At the DFT-PBEsol level, Zr2ZnGa5 (Cmmm) (remark: without LO-TO splitting) shows a top optical phonon of 252 cm-1.
At the DFT-PBEsol level, In4GaAs5 (R3m) (remark: without LO-TO splitting) shows a top optical phonon of 245 cm-1. Experimentally, In0.8Ga0.2As (alloy, F-43m) has a highest zone-centre phonon of 250 cm⁻¹ (far-infrared reflectivity).
According to DFT-PBEsol, BaLaCuO4 (I4mm) (+1% (001) biaxial strain) (remark: without LO-TO splitting) has a top optical phonon of 539 cm-1.
According to DFT-PBEsol, InGa3PSb3 (P3m1) (uniaxial [0001] strain of +2%) (remark: without LO-TO splitting) has a top optical phonon of 321 cm-1.
At the DFT-r2SCAN level, InGa2Al3P6 (P-4m2) (under 0.5 GPa pressure) (remark: without LO-TO splitting) shows a top optical phonon of 471 cm-1.
According to MACE-MPA-0 (machine-learned potential), HfZrTi2As2 (I4mm) (remark: without LO-TO splitting) has a top optical phonon of 298 cm-1.
According to DFT-PBEsol, NaMgHgSb (F-43m) (remark: without LO-TO splitting) has a top optical phonon of 181 cm-1.
At the DFT (LDA) level, AuSb (Cmcm) (remark: without LO-TO splitting) shows a top optical phonon of 170 cm-1.
At the rVV10 level, InAlSe2Te (Cm) (-0.8% (001) biaxial strain) (remark: without LO-TO splitting) shows a top optical phonon of 300 cm-1.
At the PET-OMat-S (machine-learned potential) level, Pt4AgTiCu4 (Pmmm) (at 20 GPa) (remark: without LO-TO splitting) shows a top optical phonon of 294 cm-1.
At the DFT-r2SCAN level, Heusler TiCo2Al (Fm-3m) (+1.2% (001) biaxial strain) (remark: without LO-TO splitting) shows a top optical phonon of 355 cm-1.
According to GFN1-xTB (tight binding), BeCu2Cl4 (I-42m) (at 4 GPa) (remark: without LO-TO splitting) has a top optical phonon of 573 cm-1.
At the DFT-PBEsol level, rutile SnO2 (P42/mnm) (-3% uniaxial strain along [001], other dimensions held) (remark: without LO-TO splitting) shows a top optical phonon of 769 cm-1. As measured, unstrained SnO2 (P42/mnm) has a highest zone-centre phonon of 781 cm⁻¹ (Raman).
According to PET-MAD-S 1.6 (machine-learned potential), RuIn2 (Fddd) (under 3 GPa pressure) (remark: without LO-TO splitting) has a top optical phonon of 221 cm-1.
At the DFT-PBEsol level, YSc5AlN7 (R3m) (-3% uniaxial strain along [1-100], other dimensions held) (remark: without LO-TO splitting) shows a top optical phonon of 685 cm-1.
According to SevenNet-0 (machine-learned potential), HfZr2Rh (P4/mmm) (remark: without LO-TO splitting) has a top optical phonon of 158 cm-1.
According to r2SCAN+rVV10, TaGaSeCl4 (C2) (-1% uniaxial strain along [100]) (remark: without LO-TO splitting) has a top optical phonon of 363 cm-1.
According to DFT-PBEsol, Sc2CoPd (P4/mmm) (remark: doubtful; without LO-TO splitting) has a top optical phonon of 302 cm-1.
According to optB88-vdW, H2HgF4 (C2/m) (under 1.5 GPa pressure) (remark: without LO-TO splitting) has a top optical phonon of 1909 cm-1.
At the DFT-HSE06 level, Ti3MoSi2 (Fmm2) (+1% uniaxial strain along [010]) (remark: without LO-TO splitting) shows a top optical phonon of 473 cm-1.
According to GFN1-xTB (tight binding), W (Pm-3n) (-1.5% biaxial strain in the (001) plane) (remark: without LO-TO splitting) has a top optical phonon of 429 cm-1.
At the PBEsol+D3 level, Hg2Zn2STe3 (Pm) (remark: without LO-TO splitting) shows a top optical phonon of 274 cm-1.
According to SevenNet-l3i5+D3(BJ) (machine-learned potential), RbAgTiF6 (P312) (remark: without LO-TO splitting) has a top optical phonon of 558 cm-1.
According to DFT-r2SCAN, KTlSeS (Ima2) (remark: without LO-TO splitting) has a top optical phonon of 272 cm-1.